Calculated properties

monoclinic GeSi3O8 (P2/m) (same cell size and shape as SnSi3O8) was studied in r²SCAN0, where its calculated smallest direct gap equals 5.711 eV.

Within PET-OMAD-S (machine-learned potential), InGaO3 (R-3) (at 8 GPa) is found to have a volume of 11 Å³ per atom. In experiments on InGaO3 (P63/mmc) at ambient pressure, the volume is 11.42 Å³/atom (diffraction).

orthorhombic Hf2GeNbO8 (Pmm2) was studied in PBE (remark: doubtful: it includes the strain energy of another functional's geometry), where its formation energy equals -2.7 eV per atom.

cubic aluminum arsenide was studied in GFN1-xTB (tight binding), where its volume equals 22 Å³ per atom. In experiments on it, the volume is 22.67 Å³/atom (diffraction).

Within LDA, NiSi2 (Fm-3m) (-2.4% uniaxial strain along [001]) is found to have a density of states within about 0.2 eV of the Fermi level of 0.300 states/eV per atom and a mean Fermi velocity of 6.855 10⁵ m/s.

trigonal Zn5Mg3O8 (P3m1) (+1.5% [11-20]/[0001] shear strain) was studied in PBEsol, where its hole mass (harmonic mean over directions) equals 0.910 m_e, its energy relative to the unstrained cell equals 0.321 meV/atom and its shear stress equals 0.611 GPa.

tetragonal strontium aluminum niobate (P4/mmm) was studied in PBEsol, where its calculated band gap equals 0.5 eV.

A sheet of WSe2 (on the lattice of WS2) was studied in PBEsol, where its calculated band gap equals 1.4 eV.

Pb8SSe3Te4 (C2/m) was studied in PET-MAD-S 1.6 (machine-learned potential), where its formation energy equals -0.6 eV per atom.

rhombohedral Nb2BiTaLi4O12 (R3) (uniaxially strained by -1.5% along [0001]) was studied in SevenNet-l3i5 (machine-learned potential), where its energy relative to the unstrained cell equals 1.289 meV/atom and its uniaxial stress, positive in tension equals -2.425 GPa.

monoclinic Al5Cu2NiRh2 (C2/m) (uniaxially strained by +1.6% along [010]) was studied in LAK, where its density of states within about 0.2 eV of the Fermi level equals 0.291 states/eV per atom.

orthorhombic hafnium germanate (Pmn21) was studied in PBEsol, where its density equals 4.923 g/cm³, its mean distance to the nearest neighbour equals 1.828 Å, its lattice constant a equals 3.834 Å, its lattice constant b equals 6.149 Å, its lattice constant c equals 9.017 Å and its mean distance from the Ge site to its 5 nearest neighbours equals 1.855 Å.

Within r²SCAN, orthorhombic V2ZrHfSi4 (Pmm2) (at 10 GPa) is found to have a density of states within about 0.2 eV of the Fermi level of 0.425 states/eV per atom.

rhombohedral cadmium(II) chloride (R-3m) (same cell size and shape as CdBr2) was studied in rev-vdW-DF2, where its elastic constant C33 equals 0.70 GPa, its elastic constant C44 equals 1.75 GPa and its Poisson's ratio (Hill average) equals 0.193.

Within PBE+SOC, Co4HfNbSi4 (Cmmm) (+1.6% biaxial strain in the (010) plane) is found to have a density of states within about 0.2 eV of the Fermi level of 0.588 states/eV per atom.

Within PBEsol, orthorhombic TiHfSr2O6 (Pmm2) (remark: doubtful) is found to have a hole mass (harmonic mean over directions) of 1.387 m_e.